Calculations on Cs2CuP [Cmcm, No. 63] with HSE06 hybrid DFT yield a calculated minimum direct band gap of 1.80 eV and a calculated E_g^SOC of 1.58 eV.
With HSE06 hybrid DFT, we obtain for La2(CN2)3 [C2/m, No. 12] a calculated minimum direct band gap of 3.84 eV and a calculated E_g^SOC of 3.81 eV.
Calculations on PbBi2Nb2O9 [Cmc21] with HSE06 hybrid DFT yield a calculated minimum direct band gap of 3.86 eV.
With HSE06 hybrid DFT, we obtain for Cu2CdSiTe2Se2 [Fmm2, No. 42] a calculated minimum direct band gap of 1.18 eV and a calculated E_g^SOC of 1.05 eV.
Calculations on Sr3AsN [Pnma, No. 62] with HSE06 hybrid DFT yield a calculated minimum direct band gap of 1.56 eV and a calculated E_g^SOC of 1.54 eV.
With HSE06 hybrid DFT, we obtain for ordered In0.2Al0.8N [Cmc2_1, No. 36] a calculated minimum direct band gap of 4.17 eV, a calculated E_g^SOC of 4.17 eV, a mass per unit volume of 4.33 g cm⁻³ and an energy above the convex hull of competing phases of 39 meV per atom. Experiment gives In0.2Al0.8N (alloy, P63mc) a band gap of 4.24 eV (film, along c, 300 K, spectroscopic ellipsometry) and a band gap of 4.44 eV (film, in the basal plane, 300 K, spectroscopic ellipsometry).
Calculations on type-I clathrate Ge15P8Te4 with r2SCAN+rVV10 yield a calculated minimum direct band gap of 0.77 eV.
Calculations on SrGeF6 (strontium hexafluorogermanate) [R-3, No. 148] with r2SCAN meta-GGA yield a calculated minimum direct band gap of 6.87 eV.
Calculations on PbZn(BO3)2 [P2/c, No. 13] with HSE06 hybrid DFT yield a calculated minimum direct band gap of 2.82 eV and a calculated E_g^SOC of 2.71 eV.
With r2SCAN meta-GGA, we obtain for LaAgO3 [Pnma, No. 62] a calculated minimum direct band gap of 0.74 eV.
With r2SCAN meta-GGA, we obtain for AgMg2AlTe4 [I-4, No. 82] a calculated minimum direct band gap of 2.16 eV and a calculated E_g^SOC of 1.96 eV.
Calculations on ordered AlAs0.25P0.75 [P6_3mc, No. 186] with HSE06 hybrid DFT yield a calculated minimum direct band gap of 2.45 eV.
Calculations on TlBi5B10O24 [Pm, No. 6] with HSE06+D3 yield a calculated minimum direct band gap of 3.23 eV, a calculated E_g^SOC of 3.17 eV, a mass per unit volume of 6.33 g cm⁻³ and an energy above the convex hull of competing phases of 39 meV per atom.
Calculations on GaTaO4 (gallium tantalate) [I4_1md, No. 109] with HSE06 hybrid DFT yield a calculated minimum direct band gap of 4.03 eV and a calculated E_g^SOC of 4.03 eV. As measured, GaTaO4 (P2/c) has a band gap of 4.61 eV (powder, diffuse reflectance).
Calculations on RbBiO3 [R-3] with HSE06 hybrid DFT yield a calculated minimum direct band gap of 2.82 eV, a calculated E_g^SOC of 2.69 eV, a mass per unit volume of 6.21 g cm⁻³ and an energy above the convex hull of competing phases of -17 meV per atom.
Calculations on spinel MnV2O4 with r2SCAN meta-GGA yield a calculated minimum direct band gap of 0.54 eV.